First-principles data

According to r2SCAN, PrAs in Fm-3m has a formation energy of -1.78 eV per atom. Measurements on PrAs (Fm-3m) find a formation enthalpy of -73.4 kcal/mol (NaCl structure).
According to rVV10, Pb₄Ga₄GeS₁₂ in P4̄2₁c, No. 114 has a volume of 24.3 Å³ per atom. Experimentally, it has a volume of 23.43 Å³/atom (293 K, diffraction).
At the vdW-DF-cx level, Pb₂Nb₂O₃(SeO₃)₄ in C2/c, No. 15 shows a volume of 15.5 Å³ per atom. When it is measured, the volume is 15.45 Å³/atom (293 K, diffraction).
According to HSE06, wurtzite magnesium telluride (geometry: r2SCAN-rVV10) has a computed least direct gap of 3.38 eV. Experiment gives it a band gap of 3.49 eV (β, wurtzite, direct).
At the revPBE level, BaHgS₂ in Pmc2₁, No. 26 shows a lattice constant a of 4.320 Å, a lattice constant b of 14.803 Å and a lattice constant c of 7.535 Å. Experiment gives BaHgS2 (Pmc21) a = 4.217, b = 14.409, c = 7.335 Å (296 K, diffraction, on the paper's own axes).
According to PBE+D3, chalcopyrite TlCuSe₂ has a lattice constant a of 5.877 Å and a lattice constant c of 11.835 Å. In experiments on TlCuSe2 (I-42d), a = 5.844, c = 11.65 Å (chalcopyrite, 298 K, low-temperature form).
According to vdW-DF2, CaIrO3 in Cmcm has an isotropic shear modulus of 66.9 GPa, an isotropic Young's modulus of 174 GPa, an isotropic Poisson's ratio of 0.302, an elastic constant C11 of 332 GPa, an elastic constant C12 of 82.1 GPa and an elastic constant C13 of 60.1 GPa.
According to DD-r2SCANH with spin-orbit coupling, Na₂ZnGe₂S₆ in Cc, No. 9 (with r2SCAN cell and atomic positions) has a computed least direct gap of 4.30 eV. When it is measured, the band gap is 3.25 eV.